First-principles data

SnGeS3 (P21/c) by sX-LDA → computed bandgap energy 1.80 eV [experiment: band gap = 2.23 eV]
CoWP2 (P63/mmc), (11-20) surface, 8.2 Å film by LDA → surface energy 2.85 J/m2
tetragonal LuCuAs2 (P4/nmm, #129), (100) face, film 7.6 angstroms in thickness by vdW-DF (remark: doubtful: it includes the strain energy of another functional's geometry) → surface energy 1.04 J/m2
monoclinic ordered Cd0.5Zn0.5S (Cm, #8), (010) face, film 3.9 angstroms in thickness by HSE06 → computed bandgap energy 3.41 eV
orthorhombic BaAg5Ga2 (Immm, #71) by BEEF-vdW (remark: doubtful: it includes the strain energy of another functional's geometry) → E_f -0.13 eV atom⁻¹
monoclinic Pt2Pd2Ni5 (C2/m, #12), (100) face, film 5.2 angstroms in thickness by HISS (remark: doubtful: the cells may be in different spin or electronic states, so their differences needn't come from the stated change) → total magnetic moment per atom 0.71 μB/atom
tetragonal CaIrPtSi2 (P4/nmm, #129), neutral silicon self-interstitial, 30-atom cell, chemical potentials of the pure elements by r2SCAN+D3(BJ)+SOC (remark: doubtful: it includes the strain energy of another functional's geometry) → energy of formation 2.64 eV
monoclinic calcium metagermanate (C2/c, #15), (001) face, film 5.4 angstroms in thickness by PBEsol → surface energy 0.79 J/m2
cubic RbK2P (Fm-3m, #225), (110) face, film 14.0 angstroms in thickness by PBEsol → computed bandgap energy 0.32 eV
ThCr2Si2-type BaRu2As2 (I4/mmm, #139), (101) face, film 11.8 angstroms in thickness by r²SCAN → average nearest-neighbor distance 2.603 angstrom, z_max − z_min of the slab's atomic positions 10.64 angstrom, shortest interatomic contact 2.370 angstrom
tetragonal LaRuGe3 (I4mm, #107), neutral germanium vacancy defect (6-fold site), 25 atoms per supercell by HSE06 → mean density of states in a window of roughly ±0.4 eV centred on E_F 0.365 states/eV per atom
tetragonal Co2AgAl3 (P4/mmm, #123) by PBEsol → compression modulus 151 GPa